formula; space group; measured; theory; atomic volume [Å3/atom]
Pb4O9P2; C2; Pb4O9P2 (P21/c): volume = 15.75 Å³/atom (diffraction); PBE; 17.6
Mo6Cs3Se7; Amm2; -; r²SCAN; 32.6
TiTaNb5Mo; R3m; -; r²SCAN+rVV10; 17.4
TaTlO3; Pm-3m; -; r²SCAN; 13.2
ZrFeCl6; P-31c; volume = 25.20 Å³/atom (diffraction); r²SCAN+rVV10; 24.5
YC6Te; P3m1; -; r²SCAN+rVV10; 14.8
PdZnCs2F6; I4/mmm; -; r²SCAN+rVV10; 16.8
Cs2HfF6; R-3; Cs2HfF6 (P-3m1): volume = 19.65 Å³/atom (diffraction); LDA; 19.0